Simulation summary

Task: estimate the PET-OMat-S (machine-learned potential) result for Co1 Fe1 Mn1 [I4mm, #107].
Answer: average volume per atom 11.5 Å^3/atom

Task: estimate the MACE-MPA-0 (machine-learned potential) result for Ir1 Ni1 [P4/mmm, #123].
Answer: average volume per atom 12.8 Å^3/atom

Q: What does MEAM (force field) give for Co1 Cu1 [C2/m, #12]?
A: The average volume per atom is 11.6 Å^3/atom.

Measurements on Ru (P63/mmc) find a volume of 13.55 Å³/atom (diffraction).
Q: What does DFT (LDA) give for hexagonal close-packed Ru?
A: The average volume per atom is 13.1 Å^3/atom.

Measurements on AlN (P63mc) find a volume of 10.43 Å³/atom (diffraction).
Task: estimate the DFT-PBE result for layered hexagonal AlN.
Answer: average volume per atom 10.0 Å^3/atom

Q: What does PET-OMAD-S+D3(BJ) (machine-learned potential) give for Cd2 S1 Se1 [R3m, #160]?
A: The average volume per atom is 25.6 Å^3/atom.

Q: What does MACE-MPA-0 (machine-learned potential) give for FeSi-type RuSi?
A: The average volume per atom is 13.2 Å^3/atom.

Q: What does DFT-PBEsol give for Si6 V2 Zr1 [C222, #21]?
A: The average volume per atom is 13.9 Å^3/atom.

Task: estimate the SevenNet-0 (machine-learned potential) result for Cd1 Mg1 O8 Zn6 [Pm, #6].
Answer: average volume per atom 12.9 Å^3/atom

Q: What does MACE-MPA-0 (machine-learned potential) give for Co1 Cr1 Cu1 [Imm2, #44] (remark: doubtful: it relaxed to a cell whose proportions differ from the given one's by over 8%)?
A: The average volume per atom is 11.4 Å^3/atom.

Q: What does SevenNet-l3i5 (machine-learned potential) give for Ta9FeCoS6 [P-6]?
A: The average volume per atom is 18.2 Å^3/atom.

Task: estimate the MACE-MPA-0 (machine-learned potential) result for Mn1 Sb4 [P-1, #2].
Answer: average volume per atom 27.3 Å^3/atom